Simulation summary

HISS gives an Al-for-Ga substitution (AlGa) in rock-salt GaN (with 3.7% aluminum) a computed widest gap near the Fermi level of 2.789 eV and a computed gap between filled and empty levels of 2.789 eV. In experiments on undoped GaN (P63mc), the band gap is 3.36 eV (bulk). TPSSh predicts that a Mo-for-Ga substitution (MoGa) in chalcopyrite GaCuSe$_2$ (space group #122) (with 25% molybdenum) (remark: doubtful) has a computed widest gap near the Fermi level of 0.427 eV and a computed gap between filled and empty levels of 0.427 eV. Experiment gives undoped GaCuSe2 (I-42d) a band gap of 1.7 eV (experimental value quoted from Samanta). HSE06+D3(BJ) predicts that an Al-for-In substitution (AlIn) (site 3 of 3) in ordered In$_{0.75}$Ga$_{0.25}$Se (space group #8) (sublattice concentration 1/12) has a computed widest gap near the Fermi level of 1.359 eV and a computed gap between filled and empty levels of 1.359 eV. HSE06 predicts that Sn$_3$Pb$_5$SeTe$_7$ (space group #160) has a computed widest gap near the Fermi level of 0.762 eV and a computed gap between filled and empty levels of 0.762 eV. N12-SX gives an Y-for-Ca substitution (YCa) in cubic perovskite CaRbH$_3$ (with 25% yttrium) a computed widest gap near the Fermi level of 3.811 eV and a computed gap between filled and empty levels of 0.000 eV. RS-DDH gives a Sb-for-Ti substitution (SbTi) in barium titanium oxide Ba$_2$TiO$_4$ (space group #14) (sublattice concentration 1/4) (remark: doubtful) a computed widest gap near the Fermi level of 2.466 eV. HSE06 predicts that a neutral Y-on-Sc antisite defect (YSc) in yttrium scandium oxide Y$_3$ScO$_6$ (space group #36) (40-atom host supercell) has a computed widest gap near the Fermi level of 5.482 eV and a computed gap between filled and empty levels of 5.482 eV. r²SCAN gives Al$_3$In$_4$AsSb$_6$ (space group #1) a computed widest gap near the Fermi level of 0.611 eV and a computed gap between filled and empty levels of 0.611 eV. HSE06 predicts that ordered Sc$_{0.4}$In$_{0.4}$Ga$_{0.2}$N (space group #166) has a computed widest gap near the Fermi level of 2.869 eV and a computed gap between filled and empty levels of 2.869 eV. HSE06 predicts that Bi$_2$GeO$_5$ (space group #8) has a computed widest gap near the Fermi level of 3.020 eV and a computed gap between filled and empty levels of 3.020 eV. As measured, Bi2GeO5 (orthorhombic, Cmc21) has an optical gap of 3.35 eV (powder, nanostructure, from absorption edge near 370 nm, nanosheet microflowers, UV-vis diffuse reflectance). HSE06 gives a P-for-Te substitution (PTe) (site 3 of 7) in ordered Cd$_{0.875}$Zn$_{0.125}$Se$_{0.125}$Te$_{0.875}$ (space group #8) (sublattice concentration 1/21) a computed widest gap near the Fermi level of 1.188 eV and a computed gap between filled and empty levels of 0.000 eV. HSE06 predicts that ordered Cd$_{0.25}$Hg$_{0.25}$Zn$_{0.5}$Te (space group #38) has a computed widest gap near the Fermi level of 1.190 eV and a computed gap between filled and empty levels of 1.190 eV.